First-principles data

Crystal; Symmetry; Functional; Cell volume per atom [Å³/atom]; expt.
Cu2Sn3; R-3c; r2SCAN; 21.0; -
Tl3Pb2SbS6; C2/m; r²SCAN+rVV10; 26.2; -
Y2NiRh3Ge4; P-4m2; r2SCAN; 17.2; -
Ra2MgMoO6; Fm-3m; r2SCAN; 13.9; -
RbK(OH)Cl; P21/m; r2SCAN; 22.4; -
La2NpPuN6; P21/c; r2SCAN; 15.0; -
SrIrSb; C2/m; r²SCAN+rVV10; 26.0; -
CrMn2Co; Fm-3m; r2SCAN; 12.7; -
(C4H6O2N2)(C4H4O4); P-1; r²SCAN+rVV10; 8.6; volume = 9.12 Å³/atom (90 K, diffraction)
AcTeCl; Pnma; r²SCAN+rVV10; 30.7; -
MnTi6S12; C2/m; r2SCAN; 19.1; -
Sr2Pt4Ga3Sn; P-4m2; r2SCAN; 20.6; -